Computed values

When AgBiI4 (alloy, Fd-3m) is measured, the smallest direct gap is 1.8 eV (film, UV-vis absorption). When AgBiI4 (rudorffite, hexagonal setting, R-3m) is measured, the band gap is 1.72 eV (powder, UV-vis diffuse reflectance). Calculations on AgBiI4 (space group P2/m) with HSE06+D3 yield a calculated smallest direct band-gap energy E_g,dir of 2.15 eV, a calculated E_g^SOC of 1.28 eV, a density of 6.45 g/cm^3 and an energy relative to competing phases of 8 meV/atom. Calculations on Au3SBr (space group R3m) with HSE06+D3 yield a formation energy of 0.12 eV per atom. With r2SCAN+U, we obtain for Li3Ni4SbO8 (space group C2/m) a net magnetic moment μ of 0.25 μB per atom. Calculations on CaC8O (space group Pmmm) with r2SCAN+rVV10 (remark: the magnetic order is undecided) yield a site magnetic moment (max.) of 0.06 Bohr magnetons, a magnetisation μ_0M of 0.01 T, an unsigned degree of spin polarisation at E_F of 57 % and a ferromagnetic stabilization energy relative to the lowest competing magnetic order of 0.0 meV per magnetic atom. Calculations on NaNb(AsO4)2 (space group C2/m) with r2SCAN+rVV10 yield a modulus of rigidity of 32 GPa and an elastic modulus (E) of 78 GPa. With r2SCAN, we obtain for Mn2Fe2O5 (space group C2/m) a net magnetic moment μ of 0.00 μB per atom. Calculations on ScNi4Sn (space group F-43m) with r2SCAN yield a modulus of rigidity of 65.9 GPa and an elastic modulus (E) of 175 GPa. With r2SCAN+rVV10, we obtain for VOF (space group P21/m) a net magnetic moment μ of 0.67 μB per atom. Calculations on Mo4CoSiB2 (space group I4/mcm) with r2SCAN yield a modulus of rigidity of 116.3 GPa and an elastic modulus (E) of 306 GPa. With r2SCAN+rVV10, we obtain for ordered Cs1.5K1.5GdCl6 (space group P1) a formation energy of -2.51 eV per atom. With r2SCAN+rVV10, we obtain for Y2FeC4 (space group Ibam) a mean atomic volume of 12.8 Å³/atom. With r2SCAN+rVV10, we obtain for RbGd(CO3)2 (space group C2/c) a formation energy of -2.33 eV per atom.